First-principles data

Compound & Symmetry & System & Theory & Result & measured \\
\hline
orthorhombic Sc$_{2}$AlN$_{3}$ & Immm & -1.5% (001) biaxial strain & DFT (PBEsol) & E(ε) − E(0) 7.747 meV atom⁻¹; mean in-plane stress σ$_{∥}$ (positive = tensile) -7.985 GPa & - \\
tetragonal Fe$_{2}$Pt$_{3}$Ni$_{3}$ & P4mm & (001) in-plane biaxial strain of +2%, no out-of-plane cell relaxation & DFT (PBEsol) & average nearest-neighbor distance 2.547 Å; minimum distance from Pt to its nearest neighbors 2.573 Å; longest center-to-vertex distance in the Pt coordination polyhedron 2.778 Å & - \\
Ba2BiTaO6 & P4/mmm & - & DFT (PBE) & E$_{f}$ -2.37 eV per atom & - \\
rhombohedral Be$_{2}$Zn$_{3}$S$_{3}$Se$_{2}$ & R3m & (0001) in-plane biaxial strain of -2.25%, no out-of-plane cell relaxation & DFT (PBEsol) & calculated E$_{g}$ 1.85 eV & - \\
MgHgSe10 & C2/m & - & PBE+D3(BJ) & volumetric mass density 5.665 g/cm3; average nearest-neighbor distance 2.462 Å; lattice parameter a 10.00 Å; b 7.995 Å; c 7.871 Å; interaxial angle β in the conventional cell 109.1 ° & - \\
rhombohedral CuGaO$_{2}$ & R$\bar{3}$m & using the CuAlO$_{2}$ cell parameters & DFT (PBEsol) & CBM effective mass 0.51 m_e & - \\
Nd2SbO2 & I4/mmm & - & DFT (PBE) & lattice parameter a 3.966 Å; c 13.71 Å; volumetric mass density 6.811 g/cm3; average nearest-neighbor distance 2.565 Å; minimum distance from Nd to its nearest neighbors 2.307 Å; longest center-to-vertex distance in the Nd coordination polyhedron 2.307 Å & a = 3.965 Å (single crystal, 293 K, single-crystal X-ray diffraction) \\
wurtzite AlSb & - & +0.8% (0001) biaxial strain & r2SCAN meta-GGA & V/N 29.9 Å³/atom & unstrained AlSb (F-43m): volume = 28.86 Å³/atom (diffraction) \\
rhombohedral Li$_{2}$BiNbO$_{6}$ & R3 & - & DFT (PBEsol) & V/N 11.0 Å³/atom & - \\
Pb2MoO5 & C2/m & +1% uniaxial strain along [100] & optB88-vdW & E(ε) − E(0) 0.333 meV atom⁻¹; uniaxial stress (+ tensile, − compressive) 0.387 GPa & - \\
monoclinic FeTi$_{2}$S$_{4}$ & C2/m & +1% (001) biaxial strain & DFT (PBEsol) & V/N 14.9 Å³/atom & - \\
cubic Ba$_{3}$GeS$_{4}$ & Pm$\bar{3}$m & - & DFT (PBEsol) & lattice parameter a 6.191 Å; volumetric mass density 4.288 g/cm3; average nearest-neighbor distance 3.096 Å & - \\